Calculated properties

PBE run on TaRuCo2 in P4/mmm finished: lowest optical phonon at the zone centre (negative if imaginary) = 136.3 cm⁻¹
PBE run on pyrite FeS2 in Pa-3, at 15 GPa finished: volume = 12.2 Å³/atom [expt.: FeS2 (Pa-3) at ambient pressure: volume = 13.25 Å³/atom (diffraction)]
SevenNet-0 (machine-learned potential) run on RuAgPt2 in P3m1 finished: formation energy = 0.20 eV/atom
PBEsol run on Mo in Im-3m, at 2.5 GPa finished: resistivity at 300 K = 5.1 μΩ cm [expt.: Mo (bcc, Im-3m) at ambient pressure: resistivity = 5.3 μΩ cm (bulk)]
PBEsol run on delafossite CuGaO2 in R-3m, at 10 GPa (remark: without LO-TO splitting) finished: highest zone-center phonon = 753 cm-1 [expt.: CuGaO2 (rhombohedral delafossite, R-3m) at ambient pressure: highest zone-centre phonon = 729 cm⁻¹ (Raman spectroscopy)]
PET-OMAD-S (machine-learned potential) run on sphalerite-type CdTe, -1% biaxial strain in the (110) plane finished: energy relative to the unstrained cell = 1.348 meV/atom, mean in-plane stress, positive in tension = -0.638 GPa
HSE06 run on antifluorite Li2S, at 6 GPa finished: calculated band gap = 4.25 eV
PET-MAD-S 1.6 (machine-learned potential) run on PtAg3 in Pmmm finished: bulk modulus = 110 GPa
PBE run on SnSiO4 in I-4 finished: formation energy = -1.91 eV/atom
GFN1-xTB (tight binding) run on Al4P3As in P-4m2 finished: bulk modulus = 69 GPa
PBEsol run on RuO2 in P42/mnm, at 3 GPa finished: volume = 10.2 Å³/atom [expt.: RuO2 (P42/mnm) at ambient pressure: volume = 10.46 Å³/atom (diffraction)]
PBE run on D022 TaAl3 finished: density of states within about 0.2 eV of the Fermi level = 0.157 states/eV per atom, mean Fermi velocity = 3.496 10⁵ m/s
GW (G0W0@PBE) run on hexagonal GaN, -1% uniaxial strain along [0001] finished: calculated band gap = 3.15 eV [expt.: unstrained GaN (P63mc): band gap = 3.42 eV (direct)]
r2SCAN run on rock salt MgSe in Fm-3m finished: bulk modulus = 67 GPa [expt.: bulk modulus = 62.8 GPa (powder, energy-dispersive X-ray diffraction under pressure)]
LDA run on WMoCSi in Pmm2 finished: calculated band gap = 0.00 eV
TASK run on Pb2MgWO6 in Fm-3m, on the lattice of Ba2MgWO6 (remark: doubtful) finished: hole mass (harmonic mean over directions) = 1.913 m_e
PBEsol run on WHfN2 in P-6m2 finished: density of states within about 0.2 eV of the Fermi level = 0.171 states/eV per atom, mean Fermi velocity = 2.673 10⁵ m/s, shear modulus (Hill average) = 209.8 GPa, Young's modulus (Hill average) = 516.6 GPa, elastic constant C11 = 601.9 GPa, elastic constant C12 = 190.2 GPa
PBEsol run on sphalerite ZnSe, -2.4% uniaxial strain along [001], other dimensions held finished: mean distance to the nearest neighbour = 2.419 Å, shortest distance from Zn to its first shell of neighbours = 2.419 Å, longest distance from Zn to its first shell of neighbours = 2.419 Å
r2SCAN run on TiAg in P-3m1 finished: formation energy = 0.06 eV/atom [expt.: TiAg (P4/nmm): formation enthalpy = -3.199 kJ/mol (powder, direct synthesis calorimetry)]
PBEsol run on NbP in P-6m2 finished: volume = 15.6 Å³/atom
PBE run on NiCu2Al in F-43m finished: volume = 12.1 Å³/atom
PBEsol run on TiMo3 in Cmmm finished: Poisson's ratio (Hill average) = 0.322, longitudinal speed of sound in a polycrystal = 6.260 km/s, transverse speed of sound in a polycrystal = 3.211 km/s, elastic Debye temperature = 430.7 K
LDA run on CaGaO in P4/nmm (remark: doubtful: it includes the strain energy of another functional's geometry) finished: formation energy = -1.94 eV/atom
PBEsol run on MgLiBi in F-43m (remark: without LO-TO splitting) finished: highest zone-center phonon = 369 cm-1
PBEsol run on LiBO2 in I-42d, +1.5% biaxial strain in the (001) plane finished: bulk modulus = 154 GPa
r2SCAN+D3(BJ) run on BAlN2 in Pmc21 (remark: doubtful) finished: hole mass (harmonic mean over directions) = 0.893 m_e
PBEsol run on CaC2 in I4/mmm, at 15 GPa (remark: without LO-TO splitting) finished: highest zone-center phonon = 1895 cm-1 [expt.: CaC2 (I4/mmm) at ambient pressure: highest zone-centre phonon = 1860 cm⁻¹ (powder)]
PBEsol run on alpha-Hf, -1% biaxial strain in the (0001) plane finished: resistivity from phonons at 300 K (in the basal plane) = 31.62 μΩ cm, resistivity from phonons at 300 K (along c) = 27.52 μΩ cm, electron-phonon coupling constant λ = 0.410, electrons' mean free path at 300 K = 5.080 nm [expt.: unstrained Hf (P63/mmc): electron–phonon coupling constant = 0.34 (by McMillan's formula, from Tc and Debye temperature, mu* = 0.13); unstrained Hf (hexagonal, P63/mmc): resistivity = 32 μΩ cm (single crystal, in the basal plane, 273 K), resistivity = 32.7 μΩ cm (single crystal, along c, 273 K)]
LDA run on CsInSe2 in I4/mcm finished: volume = 30.3 Å³/atom
PET-OMat-S (machine-learned potential) run on hexagonal La2O3, -1.2% biaxial strain in the (0001) plane finished: mean lattice thermal conductivity at 300 K = 3.364 W/(m K), lattice thermal conductivity across the c axis at 300 K = 3.520 W/(m K), lattice thermal conductivity along the c axis at 300 K = 3.051 W/(m K), mean lattice thermal conductivity at 300 K with a single isotope of each element = 3.365 W/(m K)
PBE run on white tin (Sn), +1% biaxial strain in the (001) plane finished: density of states within about 0.2 eV of the Fermi level = 0.474 states/eV per atom, mean Fermi velocity = 12.81 10⁵ m/s
PBEsol run on LiPtIn2 in Fm-3m finished: density = 10.39 g/cm³, mean distance to the nearest neighbour = 2.820 Å, lattice constant a = 6.511 Å, mean distance from the In site to its 8 nearest neighbours = 2.820 Å